Computed values

Calculations on Zr3GaC (Pm-3m) with DFT-r2SCAN yield an atomic volume of 18 Å^3/atom.

With r2SCAN+rVV10, we obtain for a (100)-oriented surface of cubic SrSnO3 (Pm-3m, cubic) (remark: from the mean of two faces 0.7 eV apart) a CBM depth below vacuum (semi-local functional) of 2.83 eV and an ionisation potential from a semi-local functional of 5.12 eV. Experiment gives SrSnO3 (Pnma) an ionisation energy of 7.923 eV (film, 11 nm, in situ UPS).

With DFT-r2SCAN, we obtain for stillwellite-type BaBPO5 an atomic volume of 13 Å^3/atom. Measurements on it find a volume of 12.77 Å³/atom (diffraction).

With DFT-r2SCAN, we obtain for hexagonal tungsten bronze-type AlF3 a mass per unit volume of 2.86 g/cm³, an E_compound − E_competing phases of 8 meV atom⁻¹ and a cohesive energy per atom of 5.42 eV per atom. In experiments on AlF3 (R-3c), the density is 3.07 g/cm³ (288 to 298 K) and the cohesive energy is 5.35 eV per atom (heats of formation).

Calculations on a (10-12)-oriented surface of Zr2NiAs2 (P63/mmc, hexagonal) (spin polarisation off) with DFT-r2SCAN yield a workfunction of 3.8 eV.

With DFT-r2SCAN, we obtain for Rh3Tl2S2 (R-3m, rhombohedral) a formation energy from the elements of -0.4 eV per atom.

With DFT-r2SCAN, we obtain for a (112)-oriented surface of BaAu3Si (I4mm, tetragonal) a H2O adsorption energy ΔE_ads in the molecular state from r2SCAN of -0.76 eV.

With RPBE, we obtain for a (010)-oriented surface of Hf5TiN5 (C2/m, monoclinic) an E_ads of CO (RPBE) of -3.16 eV.

With DFT-r2SCAN, we obtain for TiMo (Pm-3m, cubic) a formation energy from the elements of 0.0 eV per atom.

Calculations on the H interstitial in Li2BeCl4 (Pnma, orthorhombic) with the study of a defect (r2SCAN, against HSE06's band edges) yield a formation energy of the defect with the Fermi level at mid-gap, under growth conditions that favour it of 2.18 eV.

With HSE06+D3, we obtain for SbAs7Te8Se4 (R3m) (no spin) a formation energy from the elements of -0.1 eV per atom.

With DFT-r2SCAN, we obtain for MnRh5Zn6 (Immm, orthorhombic) a largest local moment of 4.03 μ_B, a magnetisation μ_0M of 0.00 T, an absolute spin polarisation at the Fermi level of 0.00 % and a ferromagnetic stabilization energy relative to the lowest competing magnetic order of -51 meV per magnetic atom.

With DFT-r2SCAN, we obtain for a (112)-oriented surface of Mg2Ag5Sn (P4/mmm, tetragonal) (slab: large) a r2SCAN E_ad(H2O) of -0.66 eV, a r2SCAN E_ad(NH3) of -0.81 eV and an adsorption energy of H2O relative to that of NH3 at the r²SCAN level of 0.155 eV.

Calculations on Cd2ZnTe2Se (Cmc21, orthorhombic) with DFT-HSE06 yield an atomic volume of 31 Å^3/atom.

With r2SCAN+rVV10, we obtain for Ga5SnSb3Te (P1) a K_0 of 52 GPa.

With DFT-r2SCAN, we obtain for the (11-20) surface of Ca10Si3O12(SO4)3F2 (P-6) (remark: may be polar) a specific surface energy of 1.0 J/m².